Calculated properties

We ran GGA-PBEsol on V3W (space group Fm-3m) and found that its volumetric mass density is 10.26 g cm⁻³, its mean nearest-neighbor separation is 2.606 angstrom, its lattice parameter a is 6.018 angstrom, its mean nearest-neighbour (NN) distance of vanadium for a coordination number of 8 is 2.606 angstrom and its mean nearest-neighbour (NN) distance of tungsten for a coordination number of 8 is 2.606 angstrom.
We ran GGA-PBEsol on TaWN (space group P3m1) and found that its elastic-constant Debye temperature T_D is 361.7 K.
We ran GGA-PBE on rocksalt SnAs (+2% uniaxial strain along [001]) and found that its mean atomic volume is 24.8 Å^3/atom.
We ran vdW-DF-cx on α-YC₂ and found that its mean density of states in a window of roughly ±0.2 eV centred on E_F is 0.255 states/eV per atom and its average band velocity magnitude at E_F is 9.430 10⁵ m/s.
We ran PBEsol+D3 on antiperovskite K₃AuO (-1% biaxial strain in the (001) plane) and found that its calculated E_g^dir is 0.389 eV.
We ran WC on Hf₂NbC₂N (space group I4mm) and found that its mean density of states in a window of roughly ±0.2 eV centred on E_F is 0.288 states/eV per atom.
When YGa₂ (space group P6/mmm) (+3.6% biaxial strain in the (0001) plane) is calculated with GGA-PBEsol, the lattice parameter a is 4.310 angstrom, the length of lattice vector c is 3.738 angstrom, the volumetric mass density is 6.306 g cm⁻³, the mean nearest-neighbor separation is 2.696 angstrom, the shortest Y nearest-neighbour distance is 3.112 angstrom and the longest Y–neighbour distance in the first coordination sphere is 3.112 angstrom. When unstrained YGa2 (P6/mmm) is measured, a = 4.2, c = 4.1 Å.
When HfNbC2 (space group P4/nmm) (2 + 2 superlattice) is calculated with GGA-PBEsol, the compression modulus is 282 GPa.